DFT results

With r2SCAN+U+rVV10, we obtain for Mn$_{2}$FeCl$_{6}$ (P2$_{1}$2$_{1}$2, no. 18) a volume per atom of 22 Å³/atom.
Calculations on (POBr$_{3}$)(P$_{4}$O$_{8}$) (P1, no. 1) with r2SCAN+D4 yield a volume per atom of 19 Å³/atom.
Calculations on LiFe$_{2}$SbO$_{6}$ (Fdd2, no. 43) with r2SCAN+U yield a volume per atom of 11 Å³/atom.
Calculations on ZnSiF$_{6}$ (zinc fluorosilicate) (R$\bar{3}$, no. 148) with DFT-r2SCAN yield a volume per atom of 11 Å³/atom.
In the lab, LiReO4 (P-1) shows a volume of 14.47 Å³/atom (diffraction). Calculations on LiReO$_{4}$ (lithium perrhenate) (I$\bar{4}$, no. 82) with r2SCAN+rVV10 yield a volume per atom of 21 Å³/atom.
Calculations on CuFe2O4 (P21/m) with DFT-r2SCAN yield a volume per atom of 11 Å³/atom.
With DFT-r2SCAN, we obtain for Hf$_{6}$Rh$_{7}$Al$_{16}$ (Fm$\bar{3}$m, no. 225) a volume per atom of 16 Å³/atom.
In experiments on LiCaGe2 (Pnma), the volume is 21.35 Å³/atom (diffraction). With DFT-PBE, we obtain for LiCaGe2 (Pnma) a volume per atom of 21 Å³/atom.
With rev-vdW-DF2, we obtain for S$_{3}$O$_{4}$Cl$_{4}$ (P1, no. 1) a volume per atom of 24 Å³/atom.
Calculations on Sr2Bi2Sn3I10 (R-3m) with r2SCAN+rVV10 yield a volume per atom of 42 Å³/atom.
Calculations on H$_{3}$POF$_{6}$ (R3, no. 146) with DFT-PBE yield a volume per atom of 13 Å³/atom.
With DFT-PBE, we obtain for ScFe$_{2}$B$_{2}$ (I4/mmm, no. 139) a volume per atom of 10 Å³/atom.
Calculations on YCo$_{13}$ (Fm$\bar{3}$c, no. 226) with DFT-r2SCAN yield a volume per atom of 12 Å³/atom.
Calculations on Cr2Nb4O13 (C2/m) with r2SCAN+U yield a volume per atom of 13 Å³/atom.
Experimentally, YI3 (R-3) has a volume of 42.23 Å³/atom (293 K, diffraction). With r2SCAN+rVV10, we obtain for YI3 (P63/mcm) a volume per atom of 44 Å³/atom.
With r2SCAN+rVV10, we obtain for LiVMoF6 (P42nm) a volume per atom of 11 Å³/atom.
With DFT-r2SCAN, we obtain for Mg$_{3}$Pd$_{4}$Au$_{3}$Sn$_{2}$ (P$\bar{3}$m1, no. 164) a volume per atom of 17 Å³/atom.
With DFT-r2SCAN, we obtain for Ni$_{5}$Al$_{3}$ (R$\bar{3}$m, no. 166) a volume per atom of 11 Å³/atom.
With r2SCAN+rVV10, we obtain for LiMo$_{2}$S$_{4}$F (R3m, no. 160) a volume per atom of 16 Å³/atom.
With DFT-r2SCAN, we obtain for VCo$_{5}$Pt$_{2}$ (Pmmn, no. 59) a volume per atom of 12 Å³/atom.
Calculations on ZrIr$_{3}$B$_{4}$ (P6$_{3}$/m, no. 176) with DFT-r2SCAN yield a volume per atom of 11 Å³/atom.
Calculations on NdMo$_{2}$Si$_{2}$C (P4/mmm, no. 123) (spin polarisation off) with DFT-PBE yield a volume per atom of 16 Å³/atom.
With DFT-r2SCAN, we obtain for BaRuSn4 (I4/mcm) a volume per atom of 29 Å³/atom.
With r2SCAN+U, we obtain for Cu2CoCl4 (I-42m) a volume per atom of 22 Å³/atom.
Calculations on CsCeAuSe$_{3}$ (Cmcm, no. 63) with r2SCAN+rVV10 yield a volume per atom of 30 Å³/atom.
Calculations on PbFe$_{2}$Si$_{2}$O$_{8}$ (P$\bar{3}$, no. 147) with r2SCAN+U yield a volume per atom of 15 Å³/atom.
With r2SCAN+rVV10, we obtain for CsCu$_{2}$IBr$_{2}$ (P2$_{1}$/m, no. 11) a volume per atom of 30 Å³/atom.
Calculations on Lu$_{2}$CS (R$\bar{3}$m, no. 166) with DFT-r2SCAN yield a volume per atom of 17 Å³/atom.
With r2SCAN+U+rVV10, we obtain for W2HI5 (Amm2) a volume per atom of 35 Å³/atom.
Calculations on Nb$_{4}$B$_{3}$C (Cmcm, no. 63) with DFT-PBE yield a volume per atom of 12 Å³/atom.
In the lab, CoAsS (Pca21) shows a volume of 14.51 Å³/atom (diffraction). With DFT-PBE, we obtain for CoAsS (Pmn21) a volume per atom of 15 Å³/atom.
Calculations on SnH$_{4}$ (stannane) (Fd$\bar{3}$m, no. 227) with rev-vdW-DF2 yield a volume per atom of 12 Å³/atom.